First-principles data

Task: estimate the GFN1-xTB (tight binding) result for B4NPAs2 in R3m (remark: without LO-TO splitting).
Answer: highest phonon wavenumber at q = 0 (without LO–TO splitting) 917 cm-1

Q: What does MACE-MPA-0 (machine-learned potential) give for Zr5Te2Se2 in C2/m?
A: The B_0 is 65 GPa.

Q: What does r2SCAN give for NaCl-type LaS?
A: The V/N is 25.5 A^3/atom.
Experiment gives it a volume of 25.08 Å³/atom (diffraction).

Task: estimate the PBE result for a two-dimensional (2D) nanosheet of NbSe2 (niobium selenide) (biaxial in-plane strain ε = -0.75%).
Answer: DOS near E_F (about ±0.2 eV) 0.896 states/eV per atom, elastic strain energy 1.641 meV per atom and mean in-plane 2D stress (positive = tensile) -0.919 N/m

Q: What does PBEsol give for Cs2Pb2Cl3Br3 in P-4m2, tetragonal ((001) in-plane biaxial strain of +1%)?
A: The unit-cell parameter a is 5.806 Å, the length of lattice vector c is 11.46 Å, the theoretical density is 4.411 g/cc, the mean nearest-neighbour (NN) spacing is 3.101 Å, the smallest first-neighbour distance of cesium is 3.995 Å and the distance from Cs to its farthest first-shell neighbor is 4.165 Å.

Task: estimate the PET-OMat-S (machine-learned potential) result for Sr2GaNbN4 (strontium gallium niobium nitride) in P4mm, tetragonal.
Answer: V/N 15.5 A^3/atom

Task: estimate the PBEsol result for BaSrTi2O6 (barium strontium titanium oxide) in P4/mmm, tetragonal (remark: without LO-TO splitting).
Answer: highest phonon wavenumber at q = 0 (without LO–TO splitting) 717 cm-1

Task: estimate the PBEsol result for Ba3SrTe4 (barium strontium telluride) in Pm-3m, cubic.
Answer: ε_s 13.2

Task: estimate the PBE result for rhombohedral KNbO3 in R3m (+1% uniaxial strain along [11-20]).
Answer: electron effective mass 0.62 m_0

Q: What does HSE06@PBE give for cubic Ba2YTaO6 (+2% axial strain in the [110] direction)?
A: The computed E_gap is 5.04 eV.
Measurements on unstrained Ba2YTaO6 (Fm-3m) find a band gap of 4.6 eV (powder, diffuse reflectance).

Q: What does PET-OMAD-S (machine-learned potential) give for AuGaBi2 in P4/mmm?
A: The V/N is 23.8 A^3/atom.

Q: What does AM05 give for CsLaZr2Se6 (cesium lanthanum zirconium selenide) in P-6m2, hexagonal (remark: doubtful: it includes the strain energy of another functional's geometry)?
A: The heat of formation is -1.30 eV atom⁻¹.

Task: estimate the r2SCAN result for CaCuP (calcium copper phosphide) in P63/mmc, hexagonal ((0001) in-plane biaxial strain of -1%).
Answer: unit-cell parameter a 3.974 Å, length of lattice vector c 7.960 Å, theoretical density 4.106 g/cc, mean nearest-neighbour (NN) spacing 2.542 Å, smallest first-neighbour distance of calcium 3.037 Å and distance from Ca to its farthest first-shell neighbor 3.037 Å
Measurements on unstrained CaCuP (P63/mmc) find a = 4.06, c = 7.811 Å (powder XRD).

Task: estimate the PBEsol result for CuCoNi2Al4 in Pmmm (+1% uniaxial strain along [010]).
Answer: V/N 11.9 A^3/atom

Q: What does rigid-ion Morse (force field) give for MgZnO2 (magnesium zinc oxide) in R-3m, rhombohedral (+1% axial strain in the [0001] direction)?
A: The V/N is 9.3 A^3/atom.

Task: estimate the HSEsol result for zircon-type LuVO4 in I41/amd, tetragonal (+4.5% axial strain in the [001] direction).
Answer: computed E_gap 4.21 eV
Experimentally, unstrained LuVO4 (I41/amd) has a band gap of 3.8 eV (single crystal).